DFT results

Within HSE, TaNbCr4 (F-43m) (remark: without LO-TO splitting) is found to have a highest zone-center phonon of 415 cm-1. Sc2SSe2 (Immm) was studied in PET-MAD-S 1.6+D3(BJ) (machine-learned potential) (remark: without LO-TO splitting), where its highest zone-center phonon equals 294 cm-1. Within PET-OMAD-S (machine-learned potential), Si3GeSn2 (I-4m2) (remark: without LO-TO splitting) is found to have a highest zone-center phonon of 360 cm-1. SrLaAu2P2 (P-3m1) (uniaxial strain ∥ [11-20]: -1.2%) was studied in r²SCAN (remark: without LO-TO splitting), where its highest zone-center phonon equals 250 cm-1. Within r²SCAN, VAu (P4/nmm) (remark: without LO-TO splitting) is found to have a highest zone-center phonon of 284 cm-1. Within r²SCAN, Rb2NaInI4 (P2/m) (+0.75% biaxial strain in the (100) plane) (remark: without LO-TO splitting) is found to have a highest zone-center phonon of 110 cm-1. ZnTe (P6422) (uniaxial strain ∥ [0001]: +0.75%) was studied in LDA (remark: without LO-TO splitting), where its highest zone-center phonon equals 205 cm-1. Experiment gives unstrained ZnTe (zinc blende, F-43m) a highest zone-centre phonon of 177 cm⁻¹ (single crystal, 300 K, off-resonance Raman). Within LDA, YAlI4 (C2/m) (remark: without LO-TO splitting) is found to have a highest zone-center phonon of 208 cm-1. LuCu4In (F-43m) (+1.2% biaxial strain in the (001) plane) was studied in HSE (remark: without LO-TO splitting), where its highest zone-center phonon equals 259 cm-1. K3MoO3F3 (R3) was studied in GGA-PBEsol (remark: without LO-TO splitting), where its highest zone-center phonon equals 889 cm-1. Within PET-OMat-S (machine-learned potential), SrAg2AlGe (Imm2) (remark: without LO-TO splitting) is found to have a highest zone-center phonon of 236 cm-1. Within PET-OMat-S (machine-learned potential), Zn6S5Te (Cm) (uniaxial strain ∥ [010]: +2%) (remark: without LO-TO splitting) is found to have a highest zone-center phonon of 318 cm-1.